hexagonal PaRhSn (P-62m)
functional: r²SCAN
V/N: 21 A^3/atom

cubic Ca6Sn2NF (Fm-3m)
functional: r²SCAN
V/N: 23 A^3/atom

rhombohedral CsClF2 (R-3m)
functional: r²SCAN
V/N: 22 A^3/atom

orthorhombic In4Ge4O13F (Imm2), spin-restricted
functional: r²SCAN
V/N: 11 A^3/atom

tetragonal Ti2Nb3Cu2 (I4/mmm)
functional: r²SCAN
V/N: 16 A^3/atom

orthorhombic Bi2Se2S (Pnma)
functional: r²SCAN
V/N: 29 A^3/atom

rhombohedral silicon dioxide (R-3c)
functional: r²SCAN
V/N: 12 A^3/atom
lab value: SiO2 (P3221): volume 12.56 Å³/atom (298 K, diffraction)

tetragonal CdIn (P4/nmm)
functional: r2SCAN+rVV10
V/N: 23 A^3/atom

orthorhombic ordered Mg0.5Cd0.5Sb2 (C2221)
functional: r2SCAN+rVV10
V/N: 30 A^3/atom

trigonal titanium dichloride (P-3m1)
functional: optB86b-vdW
V/N: 19 A^3/atom

TaWGe (Ima2)
functional: r²SCAN
V/N: 16 A^3/atom

monoclinic La2(N3)NF2 (C2/m)
functional: r2SCANh
V/N: 17 A^3/atom